At the PBEsol level, chalcopyrite CuGaSe2 (I-42d) (+0.5% uniaxial strain along [110]) shows an atomic volume of 21.5 Å3/atom. Measurements on unstrained CuGaSe2 (I-42d) find a volume of 21.76 Å³/atom (293 K, diffraction).

According to CHGNet 0.3.0 (machine-learned potential), monoclinic Co₅Ni (P2/m, monoclinic) has an atomic volume of 10.8 Å3/atom.

At the PBE+D3(BJ) level, rhombohedral RbLaAsCl (R3m, rhombohedral) (-1% biaxial strain in the (0001) plane) shows an atomic volume of 33.1 Å3/atom.

According to GFN1-xTB (tight binding), beta-tin elemental silicon (I4₁/amd, tetragonal) has an atomic volume of 16.8 Å3/atom. Experimentally, Si (Fd-3m) has a volume of 20.02 Å³/atom (300 K, diffraction).

At the r2SCAN level, cubic Y₃InP₄ (Pm-3m, cubic) shows an atomic volume of 22.7 Å3/atom.

At the PET-MAD-S 1.6 (machine-learned potential) level, zinc-blende gallium(III) antimonide (F-43m, cubic) shows an atomic volume of 28.9 Å3/atom.

According to PET-OMAD-S (machine-learned potential), trigonal AgCuAl (P3m1, trigonal) (-1.2% uniaxial strain along [0001]) has an atomic volume of 14.5 Å3/atom.

At the PBEsol level, rhombohedral HgZnSSe (R3m, rhombohedral) shows an atomic volume of 23.9 Å3/atom.